Calculated properties

tetragonal Al1 B1 P2 (P-4m2) / SevenNet-0 (machine-learned potential) / volume: 16 Å³/atom
orthorhombic titanium orthosilicate (Cmmm) / PW91+U / volume: 9 Å³/atom
monoclinic Mn1 O7 P2 (P21) / PBE+U / formation energy: -2.4 eV/atom
rhombohedral Fe1 La2 O6 Ti1 (R-3), +1% isotropic strain within the (0001) plane / MS2 / largest spin moment on one atom: 0.001 μB
orthorhombic Mo3 Re1 S8 (Imm2) / optB88-vdW / formation energy: -0.9 eV/atom
2H-zinc monosulfide, +2% biaxial strain in (0001), no Poisson relaxation / PBE (remark: without LO-TO splitting) / highest zone-center phonon frequency: 309 cm-1; vs experiment: unstrained ZnS (F-43m): highest zone-centre phonon = 277 cm⁻¹ (Raman scattering at room temperature)
cubic Hf1 Ta2 (Fd-3m) / PET-OMat-S (machine-learned potential) / volume: 20 Å³/atom
Hf2N (P42/mnm), at 8 GPa / SCAN / density of states within about 0.2 eV of the Fermi level: 0.400 states/eV per atom
monoclinic Ge1 N4 Si2 (Pm), -2.4% isotropic strain within the (100) plane / GFN1-xTB (tight binding) / hole mass (harmonic mean over directions): 2.152 m_e / energy relative to the unstrained cell: 12.98 meV/atom / mean in-plane stress, positive in tension: -7.483 GPa
cubic perovskite potassium trifluoromanganate / PBEsol0 (remark: not the ground state) / computed band gap: 4.5 eV
BaSnF6 (R-3), +0.75% biaxial strain in the (0001) plane / PBE / mean electron effective mass: 0.64 m_e
tetragonal ordered Ba0.5Sr0.5WO3 (P4/mmm) / PET-OMat-S (machine-learned potential) / shear modulus (Hill average): 58.01 GPa / Young's modulus (Hill average): 154.3 GPa / elastic constant C11: 250.6 GPa / elastic constant C12: 105.8 GPa / elastic constant C13: 101.3 GPa / elastic constant C33: 242.9 GPa
monoclinic K1 O6 Ti2 Y1 (Cm), at the lattice parameters of KLaTi2O6 / RPBE / computed smallest direct gap: 2.803 eV
cubic Lu1 Mg1 (Pm-3m) / PET-OMAD-S (machine-learned potential) / volume: 25 Å³/atom; vs experiment: volume = 25.33 Å³/atom (diffraction)
monoclinic Al8 Ba1 Zr1 (C2/m), uniaxial [010] strain of +3.6% / LAK / density of states within about 0.2 eV of the Fermi level: 0.341 states/eV per atom
monoclinic Hf5 N5 O2 (C2/m) / optB88-vdW / density of states within about 0.4 eV of the Fermi level: 0.112 states/eV per atom
tetragonal ordered AlP0.75As0.25 (P-4m2), +0.75% isotropic strain within the (001) plane / PBE / strain normal to the (001) plane: -0.735 %
muriate of potash / GW (G0W0 from LDA) / computed smallest direct gap: 7.995 eV; vs experiment: band gap = 8.7 eV
monoclinic Ba1 Ga2 Ni2 O7 (C2/c) / PBE+U / formation energy: -1.8 eV/atom
WSe2, sheet, +3% biaxial strain in its plane / PBE / ionization energy: 5.2 eV
Bi1 S6 Sb3, ultrathin sheet, at the lattice parameters of BiSb3Se6 / PBEsol (remark: doubtful) / electron affinity: 5.5 eV
NaCl-type lanthanum monoselenide / PBE / bulk modulus: 69 GPa; vs experiment: bulk modulus = 74 GPa (powder, synchrotron X-ray diffraction in a diamond anvil cell)
Al3B5Sb8 (P3m1) / LDA / density of states within about 0.4 eV of the Fermi level: 0.370 states/eV per atom
orthorhombic O4 Ru1 W1 (Cmmm), -1.5% isotropic strain within the (100) plane / PBEsol / volume: 10 Å³/atom
hexagonal Sb1 Se1 (P63/mmc) / PBEsol / density: 6.816 g/cm³ / mean distance to the nearest neighbour: 2.963 Å / lattice constant a: 3.717 Å / lattice constant c: 8.174 Å / mean distance from the Sb site to its 6 nearest neighbours: 2.963 Å
In4Se3S, sheet / PBEsol / computed band gap: 1.5 eV
trigonal trinickel aluminide (P-3m1) / r2SCAN / largest spin moment on one atom: 0.791 μB; vs experiment: Ni3Al (cubic Cu3Au type (L1_2), Pm-3m): ordered moment = 0.075 μB (for Ni, magnetisation)
hexagonal molybdenum (P63/mmc), pressure: 6 GPa / vdW-DF-cx / density of states within about 0.2 eV of the Fermi level: 1.244 states/eV per atom / mean Fermi velocity: 5.364 10⁵ m/s
cubic perovskite caesium cadmium fluoride, +3% biaxial strain in (111), no Poisson relaxation / LDA (remark: doubtful) / hole mass (harmonic mean over directions): 1.072 m_e
rhombohedral C5 Ta8 (R-3m) / MACE-MPA-0 (machine-learned potential) (remark: without LO-TO splitting) / highest zone-center phonon frequency: 677 cm-1
orthorhombic strontium hafnium oxide (Imma), uniaxial [100] strain of +0.5% / PET-MAD-S 1.6 (machine-learned potential) / energy relative to the unstrained cell: 0.249 meV/atom / uniaxial stress, positive in tension: 1.188 GPa
tetragonal Ba1 O2 Sn1 (P4mm) / optB88-vdW / mean electron effective mass: 0.38 m_e